Computed values

O9 Pb3 Ti2 Zr1 [No. 65] by r2SCAN → volume 13.0 Å³ per atom
S2 Se2 Sn1 Zr1, atomically thin sheet by PBEsol (remark: doubtful) → density of states within about 0.2 eV of the Fermi level 0.149 states/eV per atom
Ge1 N4 Si2 [No. 9], -2.25% biaxial strain in the (001) plane, other dimensions held by PET-OMat-S (machine-learned potential) → energy relative to the unstrained cell 19.07 meV/atom, mean in-plane stress, positive in tension -13.74 GPa
C3 Hf1 V4 [No. 194], -1% uniaxial strain along [0001] by GFN1-xTB (tight binding) (remark: doubtful: it relaxed to a cell whose proportions differ from the given one's by over 8%) → energy relative to the unstrained cell 0.544 meV/atom, uniaxial stress, positive in tension -2.038 GPa
ZrTiBr3Cl3 [P31m], +1% biaxial strain in the (0001) plane by PBE+D3(BJ) → volume 27.9 Å³ per atom
RbAuC2N2 [R-3], +1.6% biaxial strain in the (0001) plane, other dimensions held by PBE → computed smallest direct gap 3.472 eV
Cd2 Mg1 Te4 Zn1 [No. 8], -1% uniaxial strain along [001] by HSE06@PBE → computed band gap 1.70 eV
trigonal tellurium [No. 152] by PBE → elastic constant C33 62.82 GPa, elastic constant C44 28.76 GPa, Poisson's ratio (Hill average) 0.213, longitudinal speed of sound in a polycrystal 2.563 km/s, transverse speed of sound in a polycrystal 1.548 km/s, elastic Debye temperature 155.6 K [observed: C33 70.8 GPa (single crystal), C44 31.4 GPa (trigonal, single crystal), Poisson's ratio 0.33 (hexagonal), longitudinal speed of sound 2610 m/s, or 2.61 km/s (hexagonal, 293 K), transverse speed of sound 1.41 km/s (polycrystal, 98% dense, ultrasonic pulse-echo), Debye temperature 153 K (low-temperature value)]
Ba2 O9 Sr1 Ti3 [No. 25], -3.6% uniaxial strain along [001] by rigid-ion Morse (force field) (remark: doubtful) → volume 12.5 Å³ per atom
LaYAl2O6 [R32] by LAK → computed smallest direct gap 5.335 eV
GaBP2 [R3m] by PBEsol → formation energy -0.16 eV per atom
C6 Mg1 [No. 191] by PBE → volume 17.6 Å³ per atom